crystal	space group	case	functional	cell volume per atom [A^3/atom]	lab value
Ca₃AgIn₂	P4/mmm, tetragonal	-	HISS	28.1	-
Ca₂MgTe₃	Cmcm, orthorhombic	-	r²SCAN	37.1	-
Y₂Ni₂Te	P-6m2, hexagonal	-1% biaxial strain in the (0001) plane	r²SCAN	22.0	-
ScPtNiGa	P-6m2, hexagonal	-	HISS	15.7	-
La₂SnSe₄	C2/m, monoclinic	-	optB88-vdW	33.5	-
Cd5S2Se2Te	R3m	-	LDA	27.4	-
SrZn₅	F-43m, cubic	-	PBEsol	18.2	SrZn5 (Pnma): volume = 19.59 Å³/atom (diffraction)
MgGeP₂O₈	C2/m, monoclinic	-1% uniaxial strain along [001]	r²SCAN+D3(BJ)	10.2	-
Hg₆Se₄TeS	Cm, monoclinic	-	r²SCAN	29.9	-
In₅AlAs₃Bi₃	P3m1, trigonal	-	N12	32.2	-
TiTa₂CN₂	P-3m1, trigonal	-	r²SCAN	10.5	-
CaMg₃Se₄	Cm, monoclinic	at 1 GPa	HSEsol	25.3	-
AgAl₅	Pmmm, orthorhombic	-	EAM (force field)	16.7	-
SnGe	P-3m1, trigonal	at 1 GPa	r²SCAN+SOC	28.5	-
Co₄Ni₃Pt₃Cu₂	I4/mmm, tetragonal	-	HSE06	13.0	-
HP-clinoenstatite MgSiO₃	-	-	optPBE-vdW	10.4	MgSiO3 (Pbca): volume = 10.39 Å³/atom (diffraction)
Ti2HgCl4	C2/m	at 1.5 GPa	r²SCAN+D3(BJ)	22.6	-
Sr3TiAl2O9	P-3m1	+1% biaxial strain in the (0001) plane	SG4	11.4	-
In4SbPBi2	I-4	+1% biaxial strain in the (001) plane	MACE-MPA-0 (machine-learned potential)	35.2	-
Mg₂TiGeSe₆	R3, rhombohedral	-	r²SCAN	22.6	-
Sr4In6O12Te	I-43m	-	SevenNet-0 (machine-learned potential)	24.0	-
TaNi₂Al	Fm-3m, cubic	-	WC	13.0	-
Ga4PAs2Sb	P-42m	-	r²SCAN	23.5	-
fluorite-type SnO2	Fm-3m	-	MS-PBEl	11.1	SnO2 (P42/mnm): volume = 11.91 Å³/atom (diffraction)
Mg₂ScGe	P4/mmm, tetragonal	-	HSE06	19.4	-
Mg₃ZnSi₂O₈	Cm, monoclinic	-	r²SCAN+D4	8.7	-
Mg₂Cd₃STe₄	R3m, rhombohedral	-	HSE06	32.4	-
HfMoSn2S8	C2/m	+0.75% biaxial strain in the (010) plane	HSE06	23.4	-
Pb₂Sn₂Se₂STe	Cm, monoclinic	+1% biaxial strain in the (001) plane	PBEsol	28.1	-
PtAg₅	P-62m, hexagonal	-	PBEsol	16.3	-
Ba₂V₃O₉	P2₁, monoclinic	+0.5% biaxial strain in the (001) plane	HSE06	15.2	unstrained Ba2V3O9 (P21): volume = 14.70 Å³/atom (diffraction)
Ge₅SSe₃Te	R3m, rhombohedral	at 6 GPa	PBEsol	20.2	-